Th3Pd2Ga9 (Immm) by r²SCAN => cell volume per atom 19.4 A^3/atom
YIrAs (Pnma) by r²SCAN => magnetic moment 0.00 μB/atom
Mn7Co3Ga2C2 (I4/mmm) by r²SCAN => theoretical density 7.16 g/cm³, atomization energy per atom 4.26 eV atom⁻¹, N(EF) 0.431 per eV per atom
Ba2TcO4 (C2/m) by HSE => largest local moment 0.47 Bohr magnetons, saturation magnetic polarisation Js 0.00 T, energy gain of the FM state over the most stable alternative spin configuration -7 meV per magnetic atom
U2CAs (R-3m) by r²SCAN => largest local moment 1.91 Bohr magnetons, saturation magnetic polarisation Js 0.00 T, abs(P(EF)) 0.0 %, energy gain of the FM state over the most stable alternative spin configuration -34 meV per magnetic atom
InAlP2 (I-42d) by r²SCAN => cell volume per atom 22.9 A^3/atom
LiPrPb6 (P6_3/mmc) by r²SCAN => cell volume per atom 29.2 A^3/atom
K3Au3As2 (R-3m) by r2SCAN+rVV10 => bulk modulus 29 GPa
LiMnS2 (C2/m), kelvin: 600 by PBEsol+DMFT at 600 K => proportion of states on the magnetic ions at that gap's poorer edge 38 %
Rb2NiO2 (I4/mmm) by r2SCAN+rVV10 => largest local moment 1.27 Bohr magnetons, saturation magnetic polarisation Js 0.00 T, energy gain of the FM state over the most stable alternative spin configuration -5 meV per magnetic atom
Sc2Ti2B5C (Cmcm) by r²SCAN => theoretical density 4.05 g/cm³, decomposition energy (negative if stable) 54 meV atom⁻¹, atomization energy per atom 6.51 eV atom⁻¹, N(EF) 0.17 per eV per atom
LiLaS2 (P3m1) by r²SCAN => theoretical density 3.40 g/cm³, decomposition energy (negative if stable) 69 meV atom⁻¹, atomization energy per atom 4.93 eV atom⁻¹
MoNi3 (Pmmn) by GGA-PBE => calculated E_gap 0.00 eV
Rb2PtS2 (Immm) by HSE => calculated minimum direct band gap 3.06 eV
Sr(IO3)2 (R-3) by HSE06+D3 => calculated E_gap 5.41 eV
RbHg2 (Fd-3m) by r²SCAN => theoretical density 8.27 g/cm³, decomposition energy (negative if stable) 54 meV atom⁻¹, atomization energy per atom 0.79 eV atom⁻¹, N(EF) 0.54 per eV per atom; vs measured: RbHg2 (KHg2 type, Imma): density 8.06 g/cm³
Hg3ReO6 (P-1) by r2SCAN+rVV10 => cell volume per atom 17.6 A^3/atom
SrGe3 (I4/mmm) by r²SCAN => magnetic moment 0.00 μB/atom
Sr5Si3 (I4/mcm) by GGA-PBE => formation enthalpy -0.40 eV atom⁻¹; vs measured: formation enthalpy -350 kJ/mol (powder, 298 K, Knudsen effusion mass spectrometry and weight loss)
La3Al4B12 (P4/mmm) by GGA-PBE => magnetic moment 0.00 μB/atom
RhPS (Pca21) by HSE => calculated minimum direct band gap 2.52 eV
TbRhPtGe (Pna2_1) by GGA-PBE => formation enthalpy -0.94 eV atom⁻¹
KMgBr3 (Pnma) by r²SCAN => cell volume per atom 28.7 A^3/atom
PdPtI4 (P-1) by optB86b-vdW => decomposition energy (negative if stable) 59 meV atom⁻¹
Ba2Al6S11 (P1) by HSEsol => magnetic moment 0.00 μB/atom
Cu2CoMnS4 (P-42_1m) by r²SCAN => cell volume per atom 18.1 A^3/atom
CoO2 (P-4m2) by r2SCAN+U => cell volume per atom 22.3 A^3/atom; vs measured: CoO2 (Cm): volume 10.12 Å³/atom (diffraction)
Na2CaTa2O7 (I4/mmm) by r2SCAN+rVV10 => theoretical density 5.96 g/cm³, atomization energy per atom 6.38 eV atom⁻¹
alpha-NaMnO2 (C2/m) by GGA-PBEsol => cell volume per atom 10.7 A^3/atom; vs measured: volume 10.70 Å³/atom (diffraction)
Th4Pa3Ru3 (Pnma) by r²SCAN => modulus of rigidity (G) 31 GPa, Young's modulus (Y) 83 GPa
Tl2Al4Te9 (P4/m) by r2SCAN+rVV10 => theoretical density 5.81 g/cm³, decomposition energy (negative if stable) 26 meV atom⁻¹, atomization energy per atom 3.26 eV atom⁻¹
scheelite-type NaIO4 (I41/a), compare: mixture by PBEsol against the same mixture => E(compound) − E(competing-phase mixture) in PBEsol 114 meV atom⁻¹